First-principles data

Calculations on rhombohedral CrAgSe₂ [R3m] with PBE+rVV10L+U yield a largest spin moment on one atom of 3.233 μB. Experimentally, it has an ordered moment of 2.7 μB (for Cr, neutron diffraction).

Calculations on tetragonal Ta₂EuLi₂O₇ [I4/mmm] with PBE+U yield a largest spin moment on one atom of 6.710 μB.

Calculations on tetragonal CrCa₂O₂Cl₂ [I4/mmm] with GGA-PBEsol (remark: not the ground state; doubtful) yield a largest spin moment on one atom of 3.389 μB.

With PBEsol+U, we obtain for cubic Ta₂Mn₂O₇ [Fd3̄m] (remark: not the ground state) a largest spin moment on one atom of 4.779 μB.

Calculations on orthorhombic VNi₂LaO₇ [Pmmn] with PBE+U yield a largest spin moment on one atom of 1.800 μB.

With WC, we obtain for rhombohedral Tl₂PrLi [R3̄m] a largest spin moment on one atom of 2.247 μB.

With PBE+U, we obtain for monoclinic FeLi₅Si₂O₈ [C2] a largest spin moment on one atom of 4.240 μB.

With GGA-PBE, we obtain for orthorhombic HfFe₂Si₂ [Pbcm] a largest spin moment on one atom of 1.390 μB.

With GGA-PBE, we obtain for orthorhombic GaFeGe [Fddd] a largest spin moment on one atom of 1.310 μB.

Calculations on hexagonal Fe₂MgCs₃F₉ [P6₃/mmc] with PBE+U yield a largest spin moment on one atom of 3.780 μB.

Calculations on CrVO4-type FePO₄ with r²SCAN yield a largest spin moment on one atom of 4.187 μB and an energy relative to the P3121 structure of 5.26 meV/atom. In the lab, FePO4 (Pnma) shows an ordered moment of 4.15 μB (for Fe, at 2 K, by neutron diffraction, on a powder).

Calculations on cubic Co₂Si [Fm3̄m] (↑↓↑↓ spin stacking of (111) planes) with GGA-PBE yield a largest spin moment on one atom of 0.000 μB and an energy relative to the ferromagnetic start of 2.11 meV per Co atom.